We ran PBE on NbPtSSe3 in #156 (on the lattice of VPtSSe3) and found that its near-Fermi-level density of states (DOS, window half-width ≈ 0.2 eV) is 0.519 states/eV per atom.
We ran r2SCAN on a two-dimensional structure of AsBrW (+1% biaxial strain in its plane) (remark: doubtful) and found that its EA is 5.12 eV.
We ran revTPSS on a sheet of Ga4Se3Te3 (on the lattice of Sb4Se3Te3) (remark: doubtful: a control may not isolate what it is meant to, or may not be quite as described) and found that its EA is 4.89 eV.
We ran MACE-MPA-0 (machine-learned potential) on LaNaO6Zr2 in #38 and found that its volume per atom is 14.6 Å3/atom.
When Ta2NbN3 in Cm (-2.4% biaxial strain in the (001) plane) is calculated with WC (remark: doubtful), the near-Fermi-level density of states (DOS, window half-width ≈ 0.2 eV) is 0.055 states/eV per atom.
When CdPbS2 in #123 is calculated with PBEsol, the bulk modulus is 67 GPa.
When Al2C4Ta3Ti3 in #156 (+1% biaxial strain in the (10-10) plane) is calculated with PBE, the length of lattice vector c is 18.97 Å, the calculated density is 8.269 g/cm³, the ⟨dNN⟩ is 2.271 Å, the shortest center-to-vertex distance in the C coordination polyhedron is 2.083 Å, the first-shell C bond distance (max.) is 2.233 Å and the perpendicular strain ε⊥ along the (10-10) normal is -0.538 %.
We ran PET-MAD-S 1.6 (machine-learned potential) on ordered Hf0.5Ti0.5S2 in #115 (at 16 GPa) and found that its volume per atom is 17.1 Å3/atom.
When Ga2AlP3 in Cmc21 (+2.4% biaxial strain in the (100) plane, other dimensions held) is calculated with revPBE, the electron band mass is 0.35 m_0.
We ran LDA on Cr2O5 in Pmmn (remark: doubtful) and found that its calculated energy gap is 0.44 eV.
We ran PBEsol on monoclinic WO3 in P21/c (+2% uniaxial strain along [100]) and found that its calculated smallest valence-to-conduction band gap at the same k-point is 1.091 eV. Measurements on unstrained WO3 (P21/c) find a smallest direct gap of 3.5 eV (direct optical gap, photoelectrochemical).
We ran Stillinger-Weber (force field) on ordered ZnS0.5Te0.5 in #156 (-0.75% biaxial strain in the (11-20) plane) and found that its softest optical mode frequency at q = 0 (negative if unstable) is 84.48 cm-1.
We ran PBE+U on B7Eu4LuMo2 in #65 and found that its cell length a is 8.321 Å, its cell length b is 15.56 Å and its length of lattice vector c is 3.888 Å.
We ran PBEsol on lanthanum vanadium trioxide in #74 (on the lattice of YVO3) and found that its near-Fermi-level density of states (DOS, window half-width ≈ 0.2 eV) is 0.563 states/eV per atom, its electron spin polarization in an energy window around EF is 62.98 % and its highest spin magnetic moment among all atomic sites is 1.463 Bohr magnetons. In the lab, unstrained LaVO3 (Pnma) shows an ordered moment of 1.3 μB (for V, roughly, by neutron scattering).
When CdSSeZn in #156 (on the lattice of MgZnSSe) is calculated with PBEsol, the calculated smallest valence-to-conduction band gap at the same k-point is 0.862 eV. Experimentally, Cd0.5Zn0.5S0.5Se0.5 (wurtzite, P63mc) has a band gap of 2.45 eV (film, 300 K, optical transmission).
When AlCuN2Rb in #115 (-0.5% biaxial strain in the (001) plane) is calculated with AM05, the near-Fermi-level density of states (DOS, window half-width ≈ 0.2 eV) is 0.560 states/eV per atom, the electron spin polarization in an energy window around EF is 22.35 % and the highest spin magnetic moment among all atomic sites is 0.242 Bohr magnetons.
When h-BN in P63/mmc (+0.75% shear strain between [11-20] and [1-100]) is calculated with HSE06@PBE, the calculated smallest valence-to-conduction band gap at the same k-point is 4.839 eV. Experimentally, BN (hexagonal (layered), P63/mmc) has a smallest direct gap of 6.42 eV (film, 300 K, photocurrent excitation spectroscopy).
When AlCu2InSe4 in #82 is calculated with PBEsol, the volume per atom is 22.6 Å3/atom.
We ran PBE on ordered Mg0.5Cd0.5S in #160 and found that its electron band mass is 0.19 m_0.
When AsBi3O7 in #2 (-1% biaxial strain in the (001) plane) is calculated with LDA, the mh* (harmonic average over directions) is 1.558 m_0.
When Lu2AgTl in Fm-3m (at 4.5 GPa) is calculated with r2SCAN (remark: doubtful: the pseudopotential, basis or grid may have caused an error; without LO-TO splitting), the highest-frequency Γ mode without LO–TO splitting is 110 cm-1.
When C2SiTi in #186 is calculated with PET-OMat-S (machine-learned potential) (remark: without LO-TO splitting), the highest-frequency Γ mode without LO–TO splitting is 780 cm-1.
We ran PBEsol on a two-dimensional structure of S4Se2W3 (+3% uniaxial strain along a shortest lattice vector) and found that its strain energy is 10.36 meV per atom and its σ2D (uniaxial, tensile positive) is 3.703 N/m.
When alpha-plumbous oxide in #129 (-0.5% biaxial strain in the (001) plane) is calculated with PBE+D3(BJ), the softest optical mode frequency at q = 0 (negative if unstable) is 81.48 cm-1.
We ran PBEsol on Al5Ti2W in #25 (+2% biaxial strain in the (001) plane) and found that its cell length a is 3.910 Å, its cell length b is 4.130 Å, its length of lattice vector c is 7.762 Å, its calculated density is 5.490 g/cm³, its ⟨dNN⟩ is 2.704 Å and its shortest center-to-vertex distance in the Al coordination polyhedron is 2.671 Å.
When CdSnZn2 in #216 is calculated with r2SCAN+D3(BJ) (remark: doubtful: the k-mesh, or the interpolation on it, may be too coarse), the near-Fermi-level density of states (DOS, window half-width ≈ 0.2 eV) is 0.324 states/eV per atom.
When zirconium(IV) silicate in #216 is calculated with PBE, the orientationally averaged electronic relative permittivity εr,∞ is 2.309. Measurements on ZrSiO4 (phase not stated) find an electronic permittivity of 3.8 (from refractive index squared).
We ran HSE03 on SbGaSe2Te in R3m (remark: doubtful: the step to a band edge, which was taken from another method's bands, may not hold here) and found that its calculated energy gap is 0.00 eV.
When MgO6Sn5 in #99 (+1.5% biaxial strain in the (001) plane) is calculated with HSE06@PBE, the calculated energy gap is 1.36 eV.
When Ge2O8SiSn in #143 (at 15 GPa) is calculated with PBE, the electron band mass is 0.49 m_0.
When PtCo3Si4 in P4mm is calculated with PET-OMat-S (machine-learned potential), the ΔEf is -0.43 eV/atom.
We ran SevenNet-0 (machine-learned potential) on AgPbSc4 in #187 and found that its bulk modulus is 70 GPa.